First-principles data

SevenNet-l3i5 (machine-learned potential) gives cubic Na2InSn (F-43m, No. 216) (remark: without LO-TO splitting) a highest Γ-point phonon frequency of 135 cm-1. PET-OMat-S+D3(BJ) (machine-learned potential) predicts that cubic Mg4Te3Se (P-43m, No. 215) (remark: without LO-TO splitting) has a highest Γ-point phonon frequency of 294 cm-1. MACE-MPA-0 (machine-learned potential) predicts that cubic LaZn (Pm-3m, No. 221) (remark: without LO-TO splitting) has a highest Γ-point phonon frequency of 108 cm-1. In experiments on SiO2 (P3121), the highest zone-centre phonon is 1157 cm⁻¹ (1.5 K, infrared reflectivity fit). r2SCAN gives trigonal silicon dioxide (P3_121, No. 152) (remark: without LO-TO splitting) a highest Γ-point phonon frequency of 1163 cm-1. MACE-MPA-0 (machine-learned potential) predicts that rhombohedral CaRu2ZrO6 (R32, No. 155) (remark: without LO-TO splitting) has a highest Γ-point phonon frequency of 591 cm-1. MACE-MPA-0 (machine-learned potential) gives trigonal copper aluminum telluride (P3m1, No. 156) (at 4 gigapascals) (remark: without LO-TO splitting) a highest Γ-point phonon frequency of 360 cm-1. SevenNet-l3i5 (machine-learned potential) predicts that trigonal Cu2AuCl3 (P-3m1, No. 164) (remark: without LO-TO splitting) has a highest Γ-point phonon frequency of 221 cm-1. When Ba2CaMoO6 (Fm-3m) is measured, the highest zone-centre phonon is 802 cm⁻¹ (powder, Raman). PBE gives tetragonal Ba2CaMoO6 (I4/m, No. 87) (remark: without LO-TO splitting) a highest Γ-point phonon frequency of 757 cm-1.